Simulation summary

Within PBE+D3(BJ), monoclinic HfZrSe2Te2 (No. 6) (under uniaxial strain of +2% in the [010] direction, other dimensions fixed) is found to have a N(E) within ~0.2 eV of EF of 0.184 states/eV per atom, an E(ε) − E(0) of 2.756 meV per atom and a stress along the uniaxial loading direction (positive for tension) of 1.721 GPa. As measured, Cr (Im-3m) has a shear modulus of 115 GPa (bcc, polycrystal), a Young's modulus of 290 GPa (bcc, 293 K), a C11 of 339.8 GPa (bcc, 298 K) and a C12 of 67.8 GPa (single crystal, 300 K). bcc Cr was studied in DFT (LDA) (remark: doubtful), where its N(E) within ~0.2 eV of EF equals 0.678 states/eV per atom, its ⟨vF⟩ equals 5.658 10⁵ m/s, its isotropic shear modulus μ (Hill approximation) equals 137.0 GPa, its aggregate Young's modulus Y (VRH) equals 358.8 GPa, its single-crystal elastic constant C11 equals 585.4 GPa and its single-crystal elastic constant C12 equals 178.0 GPa. trigonal ZnSiSb2 (No. 156) was studied in DFT-PBE, where its N(E) within ~0.2 eV of EF equals 0.308 states/eV per atom. Within LAK, tetragonal NaAgSc2Te2Se2 (No. 123) ([110]–[001] shear strain: +5.4%) is found to have a N(E) within ~0.2 eV of EF of 0.223 states/eV per atom, an E(ε) − E(0) of 5.932 meV per atom and a σ_shear of 1.376 GPa. Within SCAN, orthorhombic W2Ag (No. 69) ([100] axis strained uniaxially by -1.5%) is found to have a N(E) within ~0.2 eV of EF of 0.679 states/eV per atom and a ⟨vF⟩ of 5.204 10⁵ m/s. Within DFT-PBE, NiAuSn8 (C222) (+4.5% uniaxial strain along [001], other dimensions held) is found to have a N(E) within ~0.2 eV of EF of 0.441 states/eV per atom and a stress along the uniaxial loading direction (positive for tension) of 3.722 GPa. Within DFT-PBE, cubic VGe3 (No. 223) (at the lattice parameters of NbGe3) is found to have a N(E) within ~0.2 eV of EF of 0.612 states/eV per atom, a spin polarization near EF of -2.63 % and a maximum spin magnetic moment on a single atom of 1.712 μ_B. Experiment gives HfC (Fm-3m) a shear modulus of 193 GPa (300 K), a Young's modulus of 400 GPa (293 K), a C11 of 500 GPa (B1 NaCl, 298 K), a C12 of 114 GPa (B1 NaCl, 298 K) and a C44 of 180 GPa. Within optB88-vdW, NaCl-type HfC is found to have a N(E) within ~0.2 eV of EF of 0.139 states/eV per atom, an isotropic shear modulus μ (Hill approximation) of 187.3 GPa, an aggregate Young's modulus Y (VRH) of 447.2 GPa, a single-crystal elastic constant C11 of 522.6 GPa, a single-crystal elastic constant C12 of 103.9 GPa and a single-crystal elastic constant C44 of 173.9 GPa. Within DFT-PBE, GeGa2Te4 (I-4m2) (at 4 GPa) (remark: doubtful) is found to have a N(E) within ~0.2 eV of EF of 0.462 states/eV per atom. orthorhombic InCuO (No. 67) (under 10 GPa pressure) was studied in PW91, where its N(E) within ~0.2 eV of EF equals 0.156 states/eV per atom. Within DFT-PBE, In2CuSn (C2/m) (at 1 GPa) is found to have a N(E) within ~0.2 eV of EF of 0.384 states/eV per atom and a ⟨vF⟩ of 11.21 10⁵ m/s. tetragonal MnFe3 (No. 123) was studied in DFT-PBE, where its N(E) within ~0.2 eV of EF equals 0.986 states/eV per atom, its ⟨vF⟩ equals 2.554 10⁵ m/s, its spin polarization near EF equals 42.16 % and its maximum spin magnetic moment on a single atom equals 2.196 μ_B. TaGe2 (P6222) (-4.5% biaxial strain in the (10-10) plane, other dimensions held) was studied in DFT-PBE, where its N(E) within ~0.2 eV of EF equals 0.341 states/eV per atom, its E(ε) − E(0) equals 98.28 meV per atom and its direction-averaged in-plane stress σip (positive for tension) equals -23.72 GPa. trigonal SnGe5C2 (No. 156) was studied in optB88-vdW, where its N(E) within ~0.2 eV of EF equals 0.395 states/eV per atom. Within LAK, monoclinic W3Ge2Si4 (No. 8) (+2.25% isotropic strain within the (100) plane) (remark: doubtful) is found to have a N(E) within ~0.2 eV of EF of 0.088 states/eV per atom. Within DFT-PBE, monoclinic Ta2NbCN2 (No. 6) is found to have a N(E) within ~0.2 eV of EF of 0.226 states/eV per atom.